Computed values

| Compound | Space group | System | lab value | Method | Remark | Result |
|---|---|---|---|---|---|---|
| tetragonal calcium fluoride CaF2 | P4_2/mnm | - | CaF2 (fluorite, Fm-3m): highest zone-centre phonon = 320 cm⁻¹ (Raman spectroscopy) | DFT (PBE) | without LO-TO splitting | highest optical phonon frequency at Γ 413 cm^-1 |
| As3Se2S | P-3m1 | at 5 GPa | - | DFT (LDA) | - | average volume per atom 19.1 Å³ per atom |
| YSc2InN4 | R3m | -0.75% biaxial strain in the (0001) plane | - | DFT (r2SCAN) | doubtful | directional harmonic mean hole mass ⟨1/mh*⟩⁻¹ 0.430 m_e |
| monoclinic hafnium niobium arsenide HfNbAs4 | Cm | - | - | PET-OMat-S (machine-learned potential) | - | wavenumber of the lowest-lying optical phonon at the Brillouin zone centre (negative if imaginary) 87.42 cm^-1 |